DFT results

CaYAlO4 [I4mm] by DFT-r2SCAN -> calculated least direct gap 4.66 eV
Zr5SnSb3 [P6_3/mcm] by DFT-r2SCAN -> formation energy -0.76 eV/atom
Cu2Th5P2O8 [I4/mmm] by DFT-r2SCAN -> volume 15.2 Å³/atom
LuInGa2O6 [Cm] by DFT-r2SCAN -> electronic permittivity by r2SCAN 3.78
BaTlH [Cmcm] by DFT-r2SCAN -> volume 28.5 Å³/atom
rock salt NbC [Fm-3m] by DFT-PBEsol -> coherence length without defects 54 nm, product of λ and the phonons' mean square energy 1312 meV², spread of the superconducting gap over the Fermi surface 28 %, London penetration depth without defects 35 nm, logarithmic mean energy of the phonons that couple 28.8 meV
SrPd3Zn2 [P6/mmm] by DFT-r2SCAN -> calculated band gap 0.00 eV
YRhSi [Pnma] by DFT-r2SCAN -> net magnetic moment 0.00 μB/atom
K3V5O14 [P31m] by DFT-r2SCAN -> volume 14.9 Å³/atom; vs measured: volume = 14.72 Å³/atom (100 K, diffraction)
Sb(NH2)S [Immm] by DFT-r2SCAN -> calculated Kane energy of the transition across the least direct gap 5.57 eV, calculated height of the onset of absorption above the band gap 0.03 eV
KPb2Cl5 [P2_1/c] by DFT-HSE06 -> calculated band gap 4.59 eV; vs measured: band gap = 4.79 eV (monoclinic)
NaCa2As3 [Cmcm] by r²SCAN+rVV10 -> net magnetic moment 0.00 μB/atom
NaTl2InF6 [Fm-3m] by DFT-HSE06 -> volume 16.9 Å³/atom
Zn2ScSbO6 [R3] by DFT-r2SCAN -> net magnetic moment 0.00 μB/atom
rhombohedral perovskite BiAlO3 by DFT-HSE06 (remark: without LO-TO splitting) -> highest zone-center phonon frequency 755 cm-1
NaGeSbO5 [C2/c] by DFT-r2SCAN -> mean electron effective mass 0.38 m_e
ilmenite NaBiO3 [R-3] by G0W0 from r²SCAN (with r²SCAN's spin-orbit coupling added) -> calculated least direct gap by G0W0 with spin-orbit coupling 3.21 eV, calculated excess of the least direct gap over the band gap by G0W0 with spin-orbit coupling 0.15 eV
ThW2O8 [I4/m] by DFT-r2SCAN -> volume 19.4 Å³/atom
NaCuIn2O4 [P-3m1] by an independent-particle absorption spectrum (r²SCAN, shifted to HSE06's gap) -> electronic permittivity by independent particles 3.83, long-wave birefringence by independent particles 0.125, long-wave refractive index by independent particles 1.96, spread of the onset of absorption between polarisations 0.97 eV, calculated height of the onset of absorption above the band gap 2.31 eV
KAu3S2 [P-3m1] by r²SCAN+rVV10 -> mean electron effective mass 0.43 m_e
CsGeCl3 [R3m] by DFT-r2SCAN -> volume 60.3 Å³/atom
NeP2 [P6_3/mmc] by r²SCAN+D4 -> formation energy 0.04 eV/atom
TiVC2 [R-3m] by anisotropic Eliashberg theory in PBEsol -> superconducting temperature by anisotropic Eliashberg theory 3.3 K
LaNbO4 [I4_1/amd] by DFT-PBEsol -> calculated band gap 4.19 eV; vs measured: LaNbO4 (monoclinic fergusonite, C2/c): band gap = 4.35 eV (powder, UV-vis diffuse reflectance)